Calculated properties

crystal & space group & method & result & experiment \\
\hline
Ge13 P1 Si17 Zn1 & Pm & DFT (r2SCAN) & electrons per atom (filled shells, Si 3p) 2.8; band centre from the Fermi level (filled shells, Si 3p) -3.73 eV; electrons per atom (filled shells, P 3p) 4.0; band centre from the Fermi level (filled shells, P 3p) -3.17 eV & - \\
potassium mercury bromide K$_2$Hg$_2$Br$_5$ & C2/m & r2SCAN+rVV10 & reflectance (450 nm) 11 %; reflectance (550 nm) 7 %; reflectance (633 nm) 37 %; reflectance (650 nm) 36 % & - \\
potassium bismuth oxide KBiO$_2$ & C2/c & hybrid DFT (HSE06) & computed band gap 2.72 eV & - \\
SrIn$_2$S$_4$ (strontium indium sulfide) & Cmcm & DFT (r2SCAN) & nearest neighbours (In–S) 2.52 Å; nearest neighbours (Sr–S) 2.90 Å & - \\
zinc tantalum oxide Zn$_4$Ta$_2$O$_9$ & P$\bar{1}$ & r2SCAN shifted to the HSE06 gap & onset of direct absorption at 1 per μm 5.04 eV; computed onset above band gap 0.31 eV; onset of direct absorption at 10 per μm 5.43 eV; direct absorption at 589 nm 0.00 per μm; efficiency of an ideal solar cell 0.5 μm thick by direct absorption 0.0 % & - \\
intermetallic SrScPt$_2$ & P4/mmm & DFT (r2SCAN) & unscreened plasma energy of free electrons 5.57 eV; least unscreened plasma energy over polarisations 5.29 eV; lowest plasmon 10.95 eV; plasmonic quality −ε1/ε2 at 633 nm 0.49; sunlight absorbed by an opaque piece 40 %; daylight through a 10 nm film 38 % & - \\
Fe1 O7 Sb1 Sr3 & I4mm & r2SCAN+U & hole mass (in the ab plane) 0.61 m_e & - \\
NaCl-type lithium bromide & - & DFT (r2SCAN) & shear modulus 18.5 GPa; Young's modulus 45.5 GPa; Poisson ratio 0.23; density 3.50 g/cm³; hydrostatic bulk modulus 27.9 GPa; universal anisotropy index 0.14 & shear modulus 15.02 GPa (NaCl structure, polycrystal, 298 K, Voigt-Reuss-Hill average of single-crystal constants, from single-crystal elastic constants), Young's modulus 37.67 GPa (NaCl structure, polycrystal, 298 K, Voigt-Reuss-Hill average of single-crystal constants, from single-crystal elastic constants), Poisson's ratio 0.256 (298 K, isotropic value quoted from compiled elastic data), density 3.47 g/cm³ (single crystal, 298 K), bulk modulus 23.8 GPa (NaCl structure, 298 K, adiabatic) \\
bismuth iron gallium oxide Bi$_2$FeGaO$_6$ & P1 & r2SCAN+U & mean Bader charge (Bi) 1.94 e; mean Bader charge (Fe) 1.86 e; mean Bader charge (Ga) 1.97 e; mean Bader charge (O) -1.28 e & - \\
rubidium lead tin chloride Rb$_3$Pb$_2$SnCl$_9$ & P$\bar{3}$m1 & r2SCAN shifted to the HSE06 gap with spin–orbit coupling & computed onset above band gap 0.18 eV; onset of direct absorption at 10 per μm 2.62 eV; direct absorption at 589 nm 3.0 per μm; efficiency of an ideal solar cell 0.5 μm thick by direct absorption 27.8 % & - \\
calcium yttrium tin carbide CaY$_2$SnC & P4/mmm & DFT (r2SCAN) & field gradient Vzz (Sn) 4.88 ×10²¹ V/m²; field gradient's asymmetry (Sn) 0.00; field gradient Vzz (C) 0.50 ×10²¹ V/m²; field gradient's asymmetry (C) 0.00 & - \\
C$_{18}$H$_{17}$IO$_3$ & P2$_1$ & hybrid DFT (HSE06) & computed band gap 2.73 eV & - \\